Simulation summary

crystal	space group	theory	volume [Å³/atom]	observed
MgZrPt2Zn2	P-3m1, No. 164	DFT (r2SCAN)	16.6	-
TiW2Si6	C222, No. 21	DFT (r2SCAN)	13.5	-
YPt2In3	P6/mmm	DFT (r2SCAN)	21.2	-
Ba2AuSn2	C2/m, No. 12	DFT (r2SCAN)	34.8	-
TiPtAu	P4/nmm, No. 129	DFT (r2SCAN)	16.2	-
Na2AgSb	Cmcm	r2SCAN+rVV10	25.7	volume = 26.50 Å³/atom (diffraction)
NaTiF5	C2/c, No. 15	DFT (r2SCAN)	14.5	-
Y4Ni2InSn4	C2/m, No. 12	DFT (r2SCAN)	23.1	-
CuMgF4	I4/mcm, No. 140	DFT (r2SCAN)	10.4	-
YAg6Si2	P4/mmm, No. 123	DFT (r2SCAN)	17.9	-
Pd12CuB4	Im-3, No. 204	DFT (r2SCAN)	13.6	-
MgTi2O4	P1, No. 1	r2SCAN+U	11.2	-